DFT results

| formula | symmetry | functional | cell volume per atom [Å^3/atom] | measured |
|---|---|---|---|---|
| triclinic C17H14O5S | P-1, triclinic | r2SCAN+rVV10 | 10.0 | - |
| triclinic TaPCl10 | P-1, triclinic | r2SCAN+rVV10 | 25.8 | - |
| orthorhombic Pt2TaTi | Cmmm, orthorhombic | r²SCAN | 15.8 | - |
| monoclinic FeTbGe2 | P2_1/m, monoclinic | r²SCAN | 18.3 | - |
| Ti4Ta2In | C2/m | r²SCAN | 18.2 | - |
| cubic Ni6Ce3Si2 | Im-3m, cubic | r²SCAN | 15.3 | volume 15.80 Å³/atom (diffraction) |
| monoclinic GaRaH5 | P2_1, monoclinic | r²SCAN | 14.9 | - |
| orthorhombic In4PbS7 | Pmn2_1, orthorhombic | r2SCAN+rVV10 | 27.1 | - |